Crystal  Space group  System  Theory  Remark  Result  observed
Ir2CuP2Cl  I4/mmm  -  r²SCAN  -  calculated band gap 0.00 eV  -
bixbyite In2O3  Ia-3  -  r²SCAN+rVV10  -  shear modulus 64 GPa; Young's modulus 172 GPa  In2O3 (phase not stated): Young's modulus 160.03 GPa (film, 298 K, crystallised by plasma bombardment at -800 V bias, on glass, 30 nm indentation depth, nanoindentation)
CaMg2F6  C2/m  -  r²SCAN0  -  volume 12.9 Å³ per atom  -
zircon-type ScVO4  I41/amd  -  GW (G0W0@r²SCAN)  -  calculated band gap 4.68 eV  optical gap 3.49 eV (77 K, lowest band of the luminescence excitation spectrum)
BaSrCaMoO6  F-43m  -  r²SCAN  -  energy of formation -2.90 eV per atom  -
Y8AlSi2O16(AsO4)  P1  (11-1) surface  r²SCAN  may be polar  surface energy 1.28 J/m²  -
Cd4Se3S  I-42m  -  r²SCAN  -  shear modulus 16 GPa; Young's modulus 43 GPa  -
AlWO4(31-1)  C2/m  -  r²SCAN+U  -  surface energy 1.54 J/m²  -
SrCa2Ti2O7  Cmc21  -  HSE06  -  calculated least direct gap 3.74 eV; calculated band gap with spin-orbit coupling 3.68 eV  -
KCoB3O6  C2221  -  r²SCAN  -  energy of formation -2.23 eV per atom  -
Zn3Al2Sb2Te3  C2  -  r²SCAN+rVV10  -  density 5.09 g/cm³; energy above competing phases 27 meV/atom; cohesive energy 2.95 eV/atom  -
Ce2MnN3  Immm  -  GGA-PBEsol  -  net moment 0.00 μB per atom  -
Ti4Si3As5(001)  P-42m  -  r²SCAN  -  surface energy 0.89 J/m²  -
FeCo2C  P-3m1  -  r²SCAN  -  shear modulus 74 GPa; Young's modulus 198 GPa  -
Mo2Te3Se(001)  Cmce  -  r²SCAN+rVV10  -  ionization potential 5.10 eV  -
Sc5Zr2Ta3Os10  R3m  -  r²SCAN  -  shear modulus 120 GPa; Young's modulus 306 GPa  -
MgHf3C2N2  R-3m  -  r²SCAN  -  shear modulus 161 GPa; Young's modulus 388 GPa  -
ferric vanadate-II(010)  -  -  r²SCAN  -  surface energy 0.55 J/m²  -
Ir2Si  P2/m  -  r²SCAN  -  energy of formation -0.37 eV per atom  -
CsThRu4Si2P2  P4/mmm  -  r²SCAN+rVV10  -  net moment 0.00 μB per atom  -
samarium pyrogermanate  P41212  -  HSE06  4f levels left out  calculated band gap 5.64 eV  -
Be2GeTe4  P-42c  -  r²SCAN+rVV10  -  shear modulus 28 GPa; Young's modulus 70 GPa  -
Zn23Cr7HfGeN32  Cm  -  r²SCAN  -  calculated band gap 1.28 eV  -
Ni9Pt  P4/m  -  r²SCAN  -  density 10.84 g/cm³; energy above competing phases 8 meV/atom; cohesive energy 4.78 eV/atom; states at Fermi level 1.19 per eV per atom  -
Ca4BiI5  C2/m  -  r²SCAN+rVV10  -  energy of formation -1.67 eV per atom  -
Nd8As7AtO32  P1  -  r²SCAN  4f moments left out  net moment 0.00 μB per atom  -
CaAg4PbBi2Cr16O56  I4  -  G0W0 with spin-orbit coupling  -  calculated band gap 1.65 eV  -
TlNbO3  Fd-3m  -  r²SCAN+rVV10  -  energy of formation -2.35 eV per atom  -
Sr20Ag33  Cm  -  r²SCAN+rVV10  -  energy of formation -0.23 eV per atom  -
ScIrTe(110)  F-43m  -  r²SCAN  -  work function 3.65 eV  -
Ca3Cd2As2Se2  Pnnm  -  DD-RSH-CAM with spin-orbit coupling  -  calculated excess of the least direct gap over the band gap by DD-RSH-CAM 0.03 eV  -
Zn2PtO4  Cmm2  -  the study of doping limits (r²SCAN, against HSE06's band edges)  -  p-type doping limit above the valence-band top 0.06 eV; n-type doping limit below the conduction-band bottom 1.22 eV; lower doping limit 0.06 eV  -